DFT results

In experiments on Ag2Nb(S2)(P2S6) (Pnma), the volume is 20.92 Å³/atom (diffraction). Within revPBE, Ag2Nb(S2)(P2S6) [Pnma] is found to have a volume of 24 Å^3/atom.
As measured, BaMgF4 (Cmc21) has an optical gap of 9.5 eV (absorption onset from transmission and excitation spectra). Within HSEsol, barium magnesium fluoride [Cmc21] is found to have a computed E_g^dir of 9.29 eV.
Experimentally, Tl (P63/mmc) has a C33 of 52.8 GPa (single crystal, 300 K), a C44 of 7.3 GPa (hexagonal, single crystal, 298 K, adiabatic) and a C66 of 2.7 GPa (hexagonal, single crystal, 298 K). Within AM05, thallium [P63/mmc] is found to have a c33 of 55.4 GPa, a c44 of 7.9 GPa and a c66 of 4.3 GPa.
Experiment gives FeGe(OH)6 (tetragonal stottite, P42/n) a bulk modulus of 78.4 GPa (single crystal, 300 K, high-pressure single-crystal X-ray diffraction). Within HSEsol, FeGe(OH)6 [P1] is found to have a bulk modulus B of 93 GPa.
In experiments on NaInTe2 (I4/mcm), the volume is 31.53 Å³/atom (diffraction). Within DFT-HSE06, NaInTe2 [I4/mcm] is found to have a volume of 31 Å^3/atom.
Experiment gives CaNb2O6 (Pbcn) a volume of 12.41 Å³/atom (diffraction). columbite calcium metaniobate was studied in PBE0, where its volume equals 13 Å^3/atom.
Experimentally, Rb2AgVS4 (Fddd) has a volume of 28.16 Å³/atom (diffraction). Rb2AgVS4 [Fddd] was studied in DFT-HSE06, where its volume equals 29 Å^3/atom.
In the lab, NaF (Fm-3m) shows a zone-centre TO phonon of 244 cm⁻¹ (cubic). rock-salt sodium fluoride was studied in r2SCAN+rVV10, where its frequency of the q = 0 transverse optical mode equals 272 cm^-1.
Within rev-vdW-DF2, palladium thiophosphate [P-3m1] is found to have an enthalpy of formation of -0.3 eV atom⁻¹.
Bi2CdS4 [C2/m] was studied in BLYP, where its enthalpy of formation equals -0.4 eV atom⁻¹.
In experiments on LiMgPO4 (Pnma), the static permittivity is 6.4 (ceramic, sintered at 950 C for 2 h). LiMgPO4 [Pnma] was studied in r2SCAN+rVV10, where its static ε_r equals 7.
As measured, SrS (Fm-3m) has a refractive index of 2.107 (B1, at 589 nm). rock-salt strontium sulfide was studied in revPBE (remark: of the electrons alone, at long wavelengths), where its refractive index (RI) equals 2.12 and its optical anisotropy Δn equals 0.000.
hcp yttrium was studied in r2SCAN+D3, where its spin moment per Y atom equals 0.41 μ_B.
Within r2SCANh, YAG (Y3Al5O12) [Ia-3d] is found to have a highest zone-center phonon frequency with LO-TO splitting of 877 cm^-1.
In experiments on La4Ni3O10 (Cmce), the volume is 12.16 Å³/atom (diffraction). orthorhombic Ruddlesden–Popper La4310 [Cmce] was studied in PBE+D3, where its volume equals 12 Å^3/atom.
MoBr3 [Pmmn] was studied in LAK (remark: in its own antiferromagnetic order), where its total magnetic moment per atom equals 0.0 μB per atom.